First-principles data

compound  space group  method  volume per atom [A^3/atom]  measured
La2O2(SO4)  No. 15  r²SCAN  13.8  -
BiSbBr2F4  P1  r²SCAN+rVV10  19.1  -
LaPS4  No. 14  r²SCAN+rVV10  23.1  -
LiH  No. 194  r²SCAN  8.2  LiH (Fm-3m): volume 8.16 Å³/atom (diffraction)
cubic GeS  No. 225  r²SCAN  19.6  GeS (Pnma): volume 20.48 Å³/atom (diffraction)
CaY3Co2  No. 156  r²SCAN  28.3  -
YSc2Se3Cl3  No. 59  r²SCAN+rVV10  26.1  -
KNaNb2O6  R3  r²SCAN+rVV10  12.5  -
KInBi2  No. 140  r²SCAN+rVV10  32.2  -
NaInSi2O6  No. 15  HSE  11.7  volume 11.59 Å³/atom (diffraction)
CdCrS2  No. 24  r²SCAN  21.6  -
Ag5Sn  R32  r²SCAN  18.2  -